We ran PBEsol on Sc4SbTe3 (P2/c) and found that its density is 5.786 g/cm³, its mean distance to the nearest neighbour is 2.871 Å, its lattice constant a is 7.128 Å, its lattice constant b is 8.204 Å, its lattice constant c is 7.122 Å and its β of the conventional cell is 109.4 °. When Ti2Cr2N3 (I4/mmm) is calculated with LDA, the density of states within about 0.2 eV of the Fermi level is 0.605 states/eV per atom. When Ir3Pd (Pmmn) is calculated with r2SCAN, the elastic Debye temperature is 320.1 K. When PtCd3 (I4/mmm) is calculated with PET-OMat-S (machine-learned potential), the elastic constant C44 is 33.35 GPa and the Poisson's ratio (Hill average) is 0.383. When TiVGe2 (Pmm2) (under biaxial strain of -3% in the (100) plane) is calculated with r2SCAN, the volume is 15.1 Å³ per atom. We ran LAK on LaYSiN2O2 (P3m1) (on the lattice of LaYCN2O2) (remark: doubtful) and found that its hole mass (harmonic mean over directions) is 2.380 m_e. We ran TPSS on ScNbO4 (scandium niobate) (P-4m2) and found that its hole mass (harmonic mean over directions) is 1.205 m_e. We ran optB88-vdW on Ru5CoNi2 (I4/mmm) and found that its net moment is 0.21 μB per atom. When FeCo4Ni8 (C2/m) (at 8 GPa) is calculated with EAM (force field), the volume is 10.6 Å³ per atom. When CaNb2O6 (calcium metaniobate) (P4/mmm) is calculated with EV93 (remark: doubtful), the hole mass (harmonic mean over directions) is 1.571 m_e. We ran HSE06 on AuRhO2 (R-3m) ([1-100], [0001] shear strain component = +5.4%) (remark: doubtful: two programs disagree under PBEsol) and found that its calculated smallest direct gap is 2.987 eV and its median energy of the optical transitions is 5.437 eV. We ran PBEsol on FeCoNi4 (P21/m) and found that its energy of formation is -0.03 eV per atom. We ran PBEsol+DMFT on Cr3Co (Pm-3n) (-0.8% strain applied along the [001] axis) and found that its calculated band gap is 0.00 eV. When AlB4N5 (I-4m2) is calculated with TASK, the mean electron mass is 0.46 electron masses. When ZnTe (zinc telluride) (P63/mmc) (under an applied pressure of 4 GPa) is calculated with r2SCAN, the calculated band gap is 0.00 eV. In the lab, ZnTe (F-43m) at ambient pressure shows a band gap of 2.2 eV (approximate). We ran GW (G0W0@PBE) on Ba2AlSbO6 (Fm-3m) and found that its calculated band gap is 3.32 eV. When Sr3Ta2O8 (R-3m) (+2% strain applied along the [1-100] axis) is calculated with r2SCAN, the lattice constant c is 20.03 Å, the density is 6.005 g/cm³, the mean distance to the nearest neighbour is 1.992 Å, the shortest distance from O to its first shell of neighbours is 1.835 Å, the longest distance from O to its first shell of neighbours is 1.867 Å and the mean transverse strain is -0.349 %. We ran SCAN on B2 TaRu (Pm-3m) and found that its volume is 15.5 Å³ per atom. Experiment gives TaRu (Pm-3m) a volume of 16.19 Å³/atom (diffraction). When WAu4 (I4/m) (+1% uniaxial strain along [100]) is calculated with EAM (force field), the energy relative to the unstrained cell is 0.254 meV/atom and the uniaxial stress, positive in tension is 0.479 GPa. When 2H-CuAlO2 (P63/mmc) is calculated with PBEsol+D3(BJ), the volume is 9.8 Å³ per atom. Experiment gives CuAlO2 (P63/mmc) a volume of 9.99 Å³/atom (diffraction). We ran PET-MAD-S 1.6 (machine-learned potential) on Rb2CaF2I2 (I4/mmm) (remark: without LO-TO splitting) and found that its top optical phonon is 239 cm⁻¹. When Zr3NbMg2C2 (P3m1) is calculated with MACE-MPA-0 (machine-learned potential), the energy of formation is -0.44 eV per atom. We ran HSE06+D3 on C52H46Se4 (P-1) and found that its calculated band gap is 2.71 eV. We ran LDA on TiCo4Cu (F-43m) (remark: doubtful) and found that its net moment is 0.60 μB per atom. We ran vdW-DF-cx on MoWO5 (C2/c) (remark: doubtful: it includes the strain energy of another functional's geometry) and found that its energy of formation is -2.08 eV per atom. When CrPd2O6 (C2/m) (ferromagnetic) is calculated with rev-vdW-DF2, the net moment is 0.22 μB per atom. We ran LDA on WCr2PtN (P4/mmm) and found that its density of states within about 0.4 eV of the Fermi level is 1.063 states/eV per atom and its largest spin moment on one atom is 1.023 μB. When ScGaAl2N4 (Cm) is calculated with evGW0@r2SCAN, the calculated band gap is 4.73 eV. We ran PBEsol on UIrSi2 (Immm) and found that its volume is 17.1 Å³ per atom. When LiNbO3-type zinc metagermanate (R3c) is calculated with HSE06+BSE, the reflectance at 589 nm is 12.04 % and the refractive index at 589 nm is 2.062. When HfZrC2 (P-6m2) is calculated with SOGGA, the energy of formation is -0.87 eV per atom. When Sr3Fe2O4Br2 (I4/mmm) is calculated with PBEsol, the lowest optical phonon at the zone centre (negative if imaginary) is 55.27 cm⁻¹.